{"formula": "LaOI", "sg": "P4/nmm", "case": "sheet, 1 layer", "xc": "vdW-DF-cx", "average electron effective mass [mₑ]": 0.70}
{"formula": "C2 Si1 Ta1", "sg": "R3m, No. 160", "case": "(11-20) facet, slab thickness = 9.6 Å", "xc": "PBE", "vacuum work function [eV]": 3.96}
{"formula": "Hf2 O8 Ti1 V1", "sg": "Pm, No. 6", "case": "In substituting for Hf (site 1 of 2), 1 of 4 replaced", "xc": "PBE", "total spin magnetic moment of the cell [Bohr magnetons]": 0.999, "largest atomic spin magnetic moment [Bohr magnetons]": 0.710}
{"formula": "θ-CuGa2", "xc": "LDA", "a [Å]": 2.779, "lattice constant c [Å]": 5.702, "experiment": "a = 2.83, c = 5.84 Å (tetragonal, cell with 3 atoms)"}
{"formula": "Cs2SnBr2I4", "sg": "Imm2", "case": "(110) surface, 6.9 Å film", "xc": "RPBE", "remark": "doubtful: it includes the strain energy of another functional's geometry", "surface energy γ [J m⁻²]": 0.02}
{"formula": "zinc-blende aluminum phosphide", "sg": "F-43m, No. 216", "xc": "B3LYP", "calculated maximum bandgap in the neighbourhood of the Fermi energy [eV]": 3.056, "calculated E_LUMO − E_HOMO [eV]": 3.056, "experiment": "band gap 2.42 eV (298 K)"}
{"formula": "alpha-cesium bifluoride", "sg": "I4/mcm, No. 140", "case": "(100) facet, slab thickness = 6.1 Å", "xc": "r2SCAN", "remark": "doubtful: it includes the strain energy of another functional's geometry", "surface energy γ [J m⁻²]": 0.20}
{"formula": "molybdenum mononitride (MoN)", "sg": "P6_3/mmc, No. 194", "xc": "r2SCAN", "mean atomic volume [Å³/atom]": 10.0, "experiment": "MoN (P63mc): volume 10.01 Å³/atom (diffraction)"}